Simulation summary

Ge2Sb2S5 (P-3m1, #164), two-dimensional crystal, layer count 1
functional: rev-vdW-DF2
E_vac − E_CBM: 5.1 eV

wolframite-type TaInO4(001), 10.3 Å slab
functional: HSE
E_vac − E_CBM: 3.5 eV

AlGa2In3P6(100) (C2, #5), 6.0 Å slab
functional: GGA-PBE
E_vac − E_CBM: 4.7 eV

ferroelectric orthorhombic ZrO2(100), 7.9 Å slab
functional: HSE06@PBE
E_vac − E_CBM: 3.0 eV
expt.: ZrO2 (phase not stated): electron affinity 2.5 eV

CaZn2Sb2 (P-3m1), (11-20) surface, 4.4 Å film
functional: GGA-PBEsol
E_vac − E_CBM: 3.4 eV

AlGaAs2 (Cm), (010) surface, 17.9 Å film
functional: HSE06@PBE
E_vac − E_CBM: 3.6 eV

orthorhombic Sr2Si(010), 7.7 Å slab
functional: GGA-PBEsol
E_vac − E_CBM: 2.1 eV

MgSiO3(100) (C2/m, #12), 20.8 Å slab
functional: GGA-PBE
E_vac − E_CBM: 3.4 eV

MgGeO3(001) (C2/m, #12), 22.9 Å slab
functional: PBE0
E_vac − E_CBM: 4.0 eV

WS2 (P63/mmc), sheet, 1 layer
functional: GGA-PBE
E_vac − E_CBM: 3.8 eV
expt.: WS2 (R3m): electron affinity 3.62 eV (film, 1 layer, inverse photoemission with UPS)

3C-SiC(110) (F-43m, #216), hydrogen-terminated film, 9.2 Å thick
functional: GGA-PBEsol
E_vac − E_CBM: 3.2 eV

SnS2(001) (Fd-3m, #227), 7.9 Å slab
functional: LDA
E_vac − E_CBM: 5.3 eV
expt.: SnS2 (2H polytype, hexagonal layered, P-3m1): electron affinity 4.16 eV (single crystal, (001) face, 300 K, IPES and XPS secondary electron cut-off)

ordered Ba0.5Sr0.5ZnOS(010) (Amm2, #38), 5.8 Å slab
functional: HSEsol
E_vac − E_CBM: 2.3 eV

ordered Ga0.5Al0.5N(11-20) (P3m1, #156), 4.8 Å slab
functional: HSE06@PBE
E_vac − E_CBM: 3.6 eV

Bi2BaO4, two-dimensional crystal
functional: rSCAN
E_vac − E_CBM: 1.8 eV

Ta2BaO6(100) (Pbam, #55), 6.1 Å slab
functional: HSE06@PBE
E_vac − E_CBM: 2.1 eV

CrBr3, two-dimensional crystal
functional: PBE+rVV10L+U
E_vac − E_CBM: 4.6 eV

AlTaO4 (C2/c), (010) surface, 10.0 Å film
functional: GGA-PBE
E_vac − E_CBM: 3.8 eV

AlNaGe(100) (P4/nmm, #129), 12.4 Å slab
functional: r²SCAN
E_vac − E_CBM: 3.2 eV

Ga2AlAs3(010) (Cmc21, #36), 10.4 Å slab
functional: GGA-PBEsol
E_vac − E_CBM: 4.0 eV

Zr2MgO5(001) (Cmcm, #63), 5.2 Å slab
functional: PBE+rVV10L
E_vac − E_CBM: 2.0 eV

WTaS4 (Cm, #8), two-dimensional crystal, layer count 1
functional: GGA-PBE
E_vac − E_CBM: 5.6 eV

InScO3(0001) (R-3, #148), 4.8 Å slab
functional: GGA-PBEsol
E_vac − E_CBM: 3.2 eV

ordered CdSe0.5Te0.5(11-20) (P3m1, #156), 6.8 Å slab
functional: PBE+D3
E_vac − E_CBM: 4.0 eV

diamond cubic Si(111), hydrogen-terminated film, 12.6 Å thick
functional: r²SCAN
E_vac − E_CBM: 3.7 eV

YNbO4 (P21), (100) surface, 15.3 Å film
functional: GGA-PBE
E_vac − E_CBM: 3.9 eV

ordered In0.5Al0.5N(110) (I-42d, #122), 8.3 Å slab
functional: rev-vdW-DF2
E_vac − E_CBM: 4.5 eV

α-cristobalite-like CO2 (P41212), (001) surface, 7.0 Å film
functional: PBE+D4
E_vac − E_CBM: 3.7 eV

VReS3Te (Pmn21, #31), two-dimensional crystal, layer count 1
functional: PBE+D3(BJ)
remark: doubtful
E_vac − E_CBM: 3.8 eV

alpha-cristobalite SiO2(100) (P43212, #96), 7.5 Å slab
functional: GGA-PBEsol
E_vac − E_CBM: 2.4 eV
expt.: SiO2 (amorphous): electron affinity 0.9 eV (298 K)

ordered Cd0.5Zn0.5S(11-20) (P3m1, #156), 7.9 Å slab
functional: GGA-PBE
E_vac − E_CBM: 4.1 eV

MgZnO2 (Pmmn), (100) surface, 7.6 Å film
functional: revTPSS
E_vac − E_CBM: 4.2 eV